First-principles data

Formula & Symmetry & System & Theory & Volume per atom [Å³ per atom] & experimental value \\
\hline
ordered GaP$_{0.6}$As$_{0.4}$ & I$\bar{4}$m2 & - & r²SCAN & 21 & - \\
Ga2Al3O8 & C2/m & - & LDA & 10 & - \\
trirutile magnesium tantalate & - & +0.8% uniaxial strain along [110] & MACE-MPA-0+D3(BJ) (machine-learned potential) & 12 & unstrained MgTa2O6 (P42/mnm): volume 11.38 Å³/atom (diffraction) \\
intermetallic Ti$_{2}$WNi & P4/mmm & - & r²SCAN & 15 & - \\
intermetallic VRuCoPt & P$\bar{1}$ & - & PBEsol & 13 & - \\
Bi$_{2}$Se$_{2}$Te & C2/m & - & HSE06+D3(BJ) & 29 & Bi2Se2Te (R-3m): volume 29.43 Å³/atom (diffraction) \\
intermetallic AlCd & P$\bar{3}$m1 & 4 + 4 superlattice & PBEsol & 19 & - \\
Ca3Se2Te & P-3m1 & at 1 GPa & r²SCAN & 28 & - \\
Sc$_{2}$GeSi$_{2}$ & P4/mbm & - & PBEsol & 17 & - \\
barium palladium phosphide (BaPd$_{2}$P$_{4}$) & I4/mmm & - & PBEsol & 19 & - \\
barium cobalt silver nitride (Ba$_{2}$CoAgN) & P4/mmm & - & PBEsol & 23 & - \\
intermetallic MgHfZnGa & Pmmm & +1.5% biaxial strain in the (010) plane & MACE-MPA-0 (machine-learned potential) & 18 & - \\